Computed values

tetragonal Fe4Ni5 (#139) was studied in DFT-r2SCAN, where its average volume per atom equals 11 Å^3/atom. A15 V3Si was studied in PET-OMAD-S (machine-learned potential), where its average volume per atom equals 13 Å^3/atom. When it is measured, the volume is 13.24 Å³/atom (diffraction). Mg6Si2NF (Fm-3m) was studied in B3LYP, where its average volume per atom equals 16 Å^3/atom. tetragonal Pd8CuAuIn6 (#139) (-1% uniaxial strain parallel to [100]) was studied in DFT-r2SCAN, where its average volume per atom equals 17 Å^3/atom. Cu2ZrTe3 (Imm2) was studied in DFT-r2SCAN, where its average volume per atom equals 29 Å^3/atom. Within DFT (LDA), Y4SnPTe2 (P2/m) is found to have an average volume per atom of 26 Å^3/atom. Within DFT-HSE06, orthorhombic K2CdGe (#63) (under 2 GPa) is found to have an average volume per atom of 31 Å^3/atom. orthorhombic C4H10N2O4 (#19) was studied in r²SCAN+D3(BJ)-ATM, where its average volume per atom equals 8 Å^3/atom. When it is measured, the volume is 8.11 Å³/atom (diffraction). CO2-III (Cmce) (at 2 GPa) was studied in DFT (LDA), where its average volume per atom equals 11 Å^3/atom. Measurements on CO2 (Pa-3) at ambient pressure find a volume of 14.82 Å³/atom (150 K, diffraction). Li2InAlSSe3 (P1) was studied in PET-OMAD-S (machine-learned potential), where its average volume per atom equals 23 Å^3/atom. Within DFT-r2SCAN, monoclinic Ta2Nb3Te4 (#8) (remark: doubtful: it relaxed to a cell whose proportions differ from the given one's by over 8%) is found to have an average volume per atom of 24 Å^3/atom. triclinic RbAuS2O8 (#2) was studied in DFT-PBEsol, where its average volume per atom equals 15 Å^3/atom. As measured, it has a volume of 14.54 Å³/atom (diffraction). rhombohedral As2O3 (#160) (-3% uniaxial strain parallel to [1-100]) was studied in PET-OMat-S+D3(BJ) (machine-learned potential) (remark: doubtful: it relaxed to a cell whose proportions differ from the given one's by over 8%), where its average volume per atom equals 18 Å^3/atom. Experiment gives unstrained As2O3 (P21/c) a volume of 15.30 Å³/atom (diffraction). Within DFT-r2SCAN, tetragonal KGaGeO4 (#82) is found to have an average volume per atom of 16 Å^3/atom. Within DFT-PBEsol, tetragonal CrPt6Mn (#123) is found to have an average volume per atom of 14 Å^3/atom. Within DFT-PBEsol, orthorhombic Ge5Si4C (#44) is found to have an average volume per atom of 19 Å^3/atom. Within BEEF-vdW, hexagonal NbMoSeTe3 (#187) (-2.25% uniaxial strain parallel to [1-100]) is found to have an average volume per atom of 26 Å^3/atom. hexagonal V4AuAlC2 (#187) was studied in MACE-MPA-0 (machine-learned potential), where its average volume per atom equals 12 Å^3/atom. tetragonal TiCr5Ga2 (#115) (+3% uniaxial strain parallel to [100]) was studied in DFT-PBEsol, where its average volume per atom equals 12 Å^3/atom. tetragonal Ag2Bi2ZrO4Se2 (#139) was studied in r²SCAN+D3(BJ), where its average volume per atom equals 16 Å^3/atom. Within DFT-PBEsol, SrMnO3 (R-3c) (remark: not the ground state) is found to have an average volume per atom of 11 Å^3/atom. In experiments on SrMnO3 (P63/mmc), the volume is 11.64 Å³/atom (diffraction). Ga7N5P2 (I-4m2) (-1% uniaxial strain along [001]) was studied in PET-OMAD-S (machine-learned potential), where its average volume per atom equals 13 Å^3/atom. Within r²SCAN+rVV10, tetragonal La3Pt2O7 (#139) is found to have an average volume per atom of 14 Å^3/atom. Within HSE03, trigonal ScSn2N3 (#164) is found to have an average volume per atom of 13 Å^3/atom. Within DFT (LDA), trigonal BaAlGeH (#156) is found to have an average volume per atom of 20 Å^3/atom. Measurements on BaAlGeH (P3m1) find a volume of 21.32 Å³/atom (300 K, diffraction). rhombohedral MoPd (#166) was studied in OFR2, where its average volume per atom equals 15 Å^3/atom. Within PET-OMat-S (machine-learned potential), tetragonal TaTiNbMo5 (#107) is found to have an average volume per atom of 16 Å^3/atom. Within DFT-PBEsol, orthorhombic In4AlPBi4 (#44) is found to have an average volume per atom of 34 Å^3/atom. AuCu2GeTe4 (I-42m) was studied in DFT-PBEsol, where its average volume per atom equals 27 Å^3/atom. V6AlSn (Pm-3) was studied in MS-PBEl, where its average volume per atom equals 14 Å^3/atom. Within MS2, cubic Tl2SnCl6 (#225) is found to have an average volume per atom of 28 Å^3/atom. In experiments on it, the volume is 27.53 Å³/atom (diffraction). NbFe2Si (Fm-3m) was studied in SevenNet-0 (machine-learned potential), where its average volume per atom equals 12 Å^3/atom.